formula & space group & system & experimental value & theory & remark & result \\
\hline
KBe2BO3F2 & R32 & -0.75% isotropic strain within the (10-10) plane & unstrained KBe2BO3F2 (R32): optical gap 8.45 eV (UV absorption edge) & MN12-SX & - & calculated band gap 7.7 eV \\
La4SnSe3 & I4/mmm & +1.6% uniaxial strain parallel to [100] & - & MACE-MPA-0 (machine-learned potential) & without LO-TO splitting & highest zone-center phonon frequency 159 cm-1 \\
molybdenum trichloride & R-3c & - & - & HSE06 hybrid DFT & - & net magnetic moment 0.0 μB/atom \\
FeMn2Pt2Ni4 & Immm & - & - & HSE06 hybrid DFT & not the ground state; doubtful: it relaxed to a cell whose proportions differ from the given one's by over 8% & volume 13 Å³/atom \\
VPd & P4/mmm & - & - & DFT (PBEsol) & - & formation energy -0.2 eV/atom \\
BaY2Ag3 & P4/mmm & - & - & HSE06 hybrid DFT & - & density of states within about 0.2 eV of the Fermi level 0.728 states/eV per atom \\
Sr3VPO8 & R3m & - & - & SOGGA & without LO-TO splitting & highest zone-center phonon frequency 1007 cm-1 \\
Ti2CO & P-3m1 & in the Ti2CN lattice & - & WC & - & calculated band gap 0.0 eV \\